Compound & Symmetry & Method & Volume [Å³/atom] & experiment \\
\hline
tetragonal Li2GaAlS4 (lithium gallium aluminum sulfide) & #82 & HSE06 hybrid DFT & 20.0 & - \\
RbAc6P5Te2 & R-3m & HSE06 hybrid DFT & 34.1 & - \\
orthorhombic Be5TiN4 (beryllium titanium nitride) & #57 & r2SCAN meta-GGA & 7.2 & - \\
rhombohedral PaB2C & #166 & r2SCAN meta-GGA & 11.4 & - \\
cubic Mg3Ni2Ge (magnesium nickel germanide) & #227 & r2SCAN meta-GGA & 15.3 & - \\
tetragonal WTa2AlLiO10 & #113 & r2SCAN meta-GGA & 10.9 & - \\
BeSc2SiO6 & P21/c & r2SCAN meta-GGA & 8.6 & - \\
orthorhombic BaNi5Ge3 (barium nickel germanide) & #63 & r2SCAN meta-GGA & 15.5 & - \\
tetragonal Sc3Ga4Al7 intermetallic & #123 & r2SCAN meta-GGA & 17.4 & - \\
rhombohedral CrCo7As24 (chromium cobalt arsenide) & #148 & r2SCAN meta-GGA & 17.6 & - \\
monoclinic ZnSnP2 (zinc tin phosphide) & #8 & r2SCAN meta-GGA & 22.6 & - \\
triclinic TaZnCu15Y7O32 & #1 & r2SCAN+U & 10.8 & - \\
monoclinic Co4NaGeO10 & #12 & r2SCAN meta-GGA & 12.1 & - \\
monoclinic Ba4Cu5Ag intermetallic & #12 & r2SCAN meta-GGA & 35.8 & - \\
monoclinic BeB2O4 & #9 & r2SCAN+U & 7.1 & - \\
BaMo3N6 & P-62m & r2SCAN meta-GGA & 14.8 & - \\
monoclinic V8TaSn2GdO28 & #7 & r2SCAN meta-GGA & 17.2 & - \\
Ti2AlB6 & P6/mmm & r2SCAN meta-GGA & 8.5 & - \\
RbNaDy2O4 & P63/mmc & r2SCAN meta-GGA & 15.3 & - \\
NdPmF6 & P321 & r2SCAN meta-GGA & 12.7 & - \\
tetragonal CaSrBaH2S2 & #107 & r2SCAN meta-GGA & 23.3 & - \\
Nb & P42/mnm & r2SCAN meta-GGA & 18.5 & Nb (Im-3m): volume = 17.98 Å³/atom (diffraction) \\
CsAsS & R-3 & r2SCAN+rVV10 & 35.8 & - \\
rhombohedral Nb2InC (niobium indium carbide) & #166 & DFT (PBEsol) & 16.0 & - \\